First-principles data

Mg₃Pt₅B (No. 189) by r2SCAN meta-GGA -> V/N 14.6 Å³/atom
LiGaGeO₄(112̄0) surface (No. 146) by r2SCAN meta-GGA -> surface energy per unit area 1.26 J/m2
Ag2BiCuAl4O12 (Pmmm), neutral O vacancy by r2SCAN meta-GGA -> M_tot(with vacancy) − M_tot(pristine) 2 μB
C14 MgCo2 (P63/mmc), (0001) surface by r2SCAN meta-GGA -> work function 3.39 eV
CdTiO₃ (cadmium titanate) (No. 62) by r2SCAN meta-GGA -> D_calc 6.30 g/cm3, energy relative to competing phases 27 meV atom⁻¹, cohesive energy 5.38 eV/atom [lab value: density 6.33 g/cm³ (perovskite type, X-ray cell volume)]
YOI (yttrium oxyiodide) (No. 129) by an estimate of Ce³⁺'s light (PBEsol ΔSCF and a learned potential's force constants, scaled to measurement) -> est. Ce(III) 5d-to-4f transition energy in emission 3.10 eV
BaSrSiO₄(121) surface (No. 62) by r2SCAN meta-GGA -> surface energy per unit area 0.89 J/m2
KPt₃Ga₄ (No. 123) by r2SCAN meta-GGA -> shear modulus of elasticity 23 GPa, Young modulus 63 GPa
NiCu₂AgAuAl₂(001) surface (No. 129), slab: large by the study of adsorption in BEEF-vdW (on RPBE's structures) -> BEEF-vdW ensemble uncertainty in the O adsorption energy 0.26 eV
Co₃Ga₂Ge (No. 51) by r2SCAN meta-GGA -> D_calc 9.14 g/cm3, energy relative to competing phases 66 meV atom⁻¹, cohesive energy 4.05 eV/atom, DOS(E_F) 0.34 per eV per atom
Bi₂O(SeO₃)(SeO₄) (No. 15) by r2SCAN+rVV10, at 300 K with vibrations -> vibrationally corrected r²SCAN volume at 300 K 14.70 Å³/atom
NaSi (sodium silicide) (No. 15), (100) facet by r2SCAN+rVV10 -> semilocal EA 1.83 eV, ionization potential (semilocal DFT) 3.25 eV